Formula, Space group, Case, Theory, Remark, Magnetic moment per atom [μB/atom], experiment
CoSn, Pm-3m, -, HSE06, -, 0.53, -
CeYAu4In2, P4/mmm, -, SOGGA11, "doubtful: the run may have ended in a false, metastable or unconverged electronic or spin state", 0.00, -
Mo3Cr2C2N3, I4mm, -, HSE06, doubtful, 0.48, -
Ba3Ni2O6, I4/mmm, -2.4% isotropic strain within the (100) plane, PBEsol, -, 0.11, -
Mn5Ir4, I4/mmm, -, vdW-DF-cx, not the ground state; doubtful, 0.80, -
ZrTiVS6, Cm, constrained to the ZrTiVSe6 lattice, LDA, -, 0.11, -
Hf2TiCrN4, Pmm2, -1.6% isotropic strain within the (100) plane, r2SCAN, -, 0.29, -
MnNi7, Fm-3m, at 8 GPa, HSE06, -, 1.16, -
NbVTi2O8, C222, on the lattice of NbWTi2O8, LAK, -, 0.17, -
Sn2CrTe2F2, P-4m2, +1.5% isotropic strain within the (001) plane, PBEsol, not the ground state, 0.00, -
Pb3V2O7, I4/mmm, -, r2SCAN, -, 0.17, -
FePd5Sb, P4/mmm, -2.25% axial strain in the [110] direction, HSE06, -, 0.00, -
Hf2CuCo3, P63/mmc, -, HSE06, -, 0.62, -
NiCr2SnO6, R3, +0.75% isotropic strain within the (11-20) plane, PBEsol, -, 0.40, -
RaMnTeO6, P312, -, AK13, -, 0.33, -
Ti3VTe6, R-3, -, HISS, -, 0.50, -
CdMnS2, Cm, -1% isotropic strain within the (100) plane, SCAN, -, 0.00, -
Ti3CrCN, Amm2, -, HSE06, -, 0.16, -
MoInO4, Cmmm, -, PBEsol, -, 0.17, -
BaMnOsO6, P312, -3% isotropic strain within the (0001) plane, r2SCAN-L, -, 0.56, -
GdMnSi, P4/nmm, +1% isotropic strain within the (100) plane, PBEsol, -, 3.07, "unstrained GdMnSi (PbFCl type, P4/nmm): saturation moment per atom 1.7 μB (77 K, magnetisation)"
NiCu3O6, Cmmm, -, PBEsol, -, 0.13, -
CeInOSe2, P4/nmm, -, TM, -, 0.11, -
TaFe6Ga, P4/mmm, -, LAK, -, 1.61, -
MgLa2CrO6, R-3, "+1.6% biaxial strain in the (0001) plane, other dimensions held", r2SCAN, -, 0.20, -
L12 CoPt3, -, +1.5% axial strain in the [110] direction, PBEsol, doubtful, 0.71, unstrained Co0.25Pt0.75 (Pm-3m): saturation moment per atom 0.61 μB
ZrFe2B4, Immm, constrained to the TaFe2B4 lattice, BEEF-vdW, -, 0.33, -
MnFe, Cmmm, -, LDA+SOC, -, 0.01, -
Ca2VO4, Pbam, FM, LDA+U, -, 0.14, -
RuCo3GeSi3, R3, -3% isotropic strain within the (0001) plane, AM05, doubtful: the smearing may have much effect on the result, 0.00, -
CuCo4, I4/m, -, PBEsol, -, 1.28, -
VBBiO, P4/nmm, -, LDA, -, 0.41, -